| Crystal | Symmetry | System | expt. | Functional | Remark | Result |
|---|---|---|---|---|---|---|
| monoclinic GdNa3I6 | C2 | - | - | r2SCAN meta-GGA | - | calculated density 4.14 g cm⁻³; energy relative to competing phases 4 meV atom⁻¹; cohesive energy 3.01 eV per atom |
| orthorhombic Ti6Ge5 | Ibam | - | - | r2SCAN meta-GGA | - | orientationally averaged coefficient of linear thermal expansion αL at room temperature from fully quasiharmonic r²SCAN calculations 10.8 ppm/K; degree of cancellation of the positive thermal expansivity contribution by negative-γ phonon modes at room temperature (r2SCAN meta-GGA) 0.00 %; min. directional CLTE (r2SCAN, 300 K) 5.8 ppm/K; largest principal value of the r²SCAN thermal expansion tensor at room temperature 15.8 ppm/K |
| cubic Sc4Sb3 | I-43d | (411) face | - | r2SCAN meta-GGA | - | specific surface energy 1.00 J/m^2 |
| monoclinic CuBaBr3 | P21/c | (100) face | - | HSE06, as a correction to r2SCAN+rVV10 | - | HSE06 ionization potential 6.26 eV; EA (HSE06) 2.13 eV |
| rhombohedral Bi2GeTe4 | R-3m | - | volume = 29.61 Å³/atom (diffraction) | HSE06+D3 | - | average volume per atom 30.4 Å3/atom |
| orthorhombic Zr3B4 | Immm | (001) face | - | r2SCAN meta-GGA | on (001), nearest to Zr | energy barrier for dissociating gaseous H2 on the surface (r²SCAN) 0.03 eV |
| monoclinic Cr3AgO8 | C2/m | - | - | r2SCAN meta-GGA | - | formation energy from the elements -1.75 eV per atom |
| rhombohedral PdCaF6 | R-3 | - | - | r2SCAN+rVV10 | - | formation energy from the elements -2.55 eV per atom |
| antiperovskite InSc3N | - | - | - | revTPSS | - | formation energy from the elements -1.21 eV per atom |
| Bi2SiTe4 | R-3m | - | - | rev-vdW-DF2 | - | formation energy from the elements -0.09 eV per atom |
| trigonal Hf6C | P-31m | (10-10) face | - | r2SCAN meta-GGA | - | work function φ 3.26 eV |
| orthorhombic GaFeMgO4 | Imma | (110) face, slab: large | - | the study of adsorption in HSE06+D4 (starting from r2SCAN's structures) | - | HSE06-D4 adsorption energy of OH -0.09 eV |